Calculated properties

monoclinic Sr$_{2}$CeZrN$_{4}$ [P2/m, no. 10], superlattice with a 1 + 1 repeat by DFT-PBEsol -> calculated band gap 0.34 eV
hexagonal Ti$_{2}$ON [P$\bar{6}$2m, no. 189], superlattice with a 2 + 2 repeat by DFT-r2SCAN -> calculated band gap 0.00 eV
Cd3MgS4 [R3m] by DD-r2SCANH -> calculated band gap 2.94 eV
Al2Ga2N2PAs [Amm2], 1 + 1 superlattice by DFT-HSE06 -> calculated band gap 0.00 eV
orthorhombic Cu$_{2}$AgIn [Pmmn, no. 59] by DFT-r2SCAN -> calculated band gap 0.00 eV
hexagonal WC [P-6m2] by DFT-HSE06 -> calculated band gap 0.00 eV [expt.: band gap 0 eV (a metal, no gap)]
orthorhombic HfCoB$_{3}$ [Cmcm, no. 63] by HISS -> calculated band gap 0.00 eV
Co2GaGe [Fm-3m] by BEEF-vdW -> calculated band gap 0.00 eV
trigonal Lu$_{2}$H$_{2}$ClI$_{3}$ [P3m1, no. 156] by HSE06+D3 -> calculated band gap 4.05 eV
Si2SnGe [P-4m2], 3 + 3 superlattice by DFT-r2SCAN -> calculated band gap 0.33 eV
orthorhombic ZrSn [Cmcm, no. 63] by DFT-HSE06 -> calculated band gap 0.00 eV
tetragonal U$_{2}$SOTe$_{2}$ [P$\bar{4}$m2, no. 115], superlattice with a 1 + 1 repeat by DFT-HSE06 -> calculated band gap 0.00 eV
MnWO4 [P2/c] by DFT-PBEsol (remark: not the ground state) -> calculated band gap 0.48 eV
D019 Ti$_{3}$Sn by WC -> calculated band gap 0.00 eV
wurtzite ZnO [P6$_{3}$mc, no. 186] by M06-SX -> calculated band gap 2.72 eV [expt.: band gap 3.2 eV (300 K)]
Mg3ZnS4 [P-43m] by DFT-HSE06 -> calculated band gap 4.09 eV
triclinic Zn$_{2}$SiGeP$_{2}$Sb$_{2}$ [P1, no. 1], superlattice with a 3 + 3 repeat by DFT-HSE06 -> calculated band gap 1.40 eV
trigonal GeGaBiSe [P3m1, no. 156] by HSE06+D3 -> calculated band gap 0.60 eV
rhombohedral TaWRu$_{4}$In$_{2}$ [R$\bar{3}$m, no. 166], superlattice with a 1 + 1 repeat by vdW-DF-cx -> calculated band gap 0.00 eV
MgSiN2 [Cm] by PBEsol+D3(BJ) -> calculated band gap 2.44 eV [expt.: MgSiN2 (Pna21): band gap 5.6 eV (X-ray emission and absorption)]
MoSi2-type Au2Al [I4/mmm] by TM -> calculated band gap 0.00 eV [expt.: Au2Al (phase not stated): band gap 0 eV (metallic, no gap)]
Pd3In [Pm-3m] by DFT-r2SCAN -> calculated band gap 0.00 eV
Sc6Ru4FeCo [Pmmm], 1 + 1 superlattice by DFT-HSE06 -> calculated band gap 0.00 eV
monoclinic AlGaTeSSe [Cc, no. 9], superlattice with a 1 + 1 repeat by sX-LDA -> calculated band gap 2.28 eV
zircon-type HfSiO$_{4}$ by SCAN -> calculated band gap 5.96 eV [expt.: HfSiO4 (amorphous): band gap 6.0 eV]
CuInSeS [Pm], 2 + 2 superlattice by DFT-PBEsol -> calculated band gap 0.00 eV [expt.: CuInSeS (alloy, I-42d): band gap 1.2 eV]
orthorhombic TlF [Cmcm, no. 63] by DFT-HSE06 -> calculated band gap 2.83 eV
Pb3NBi [P63/mmc] by DFT-HSE06 -> calculated band gap 0.00 eV
montroydite (HgO) by HSE06+D3(BJ) -> calculated band gap 2.24 eV [expt.: band gap 2.15 eV (300 K)]
cubic BaScN$_{3}$ [Pm$\bar{3}$m, no. 221] by r2SCAN+SOC -> calculated band gap 0.00 eV
trigonal TiNbIr$_{2}$SiGe [P3m1, no. 156], superlattice with a 1 + 1 repeat by r2SCAN+SOC -> calculated band gap 0.00 eV
trigonal Rb$_{2}$InGaAs$_{2}$H$_{2}$ [P3m1, no. 156], superlattice with a 2 + 2 repeat by DFT-r2SCAN -> calculated band gap 0.60 eV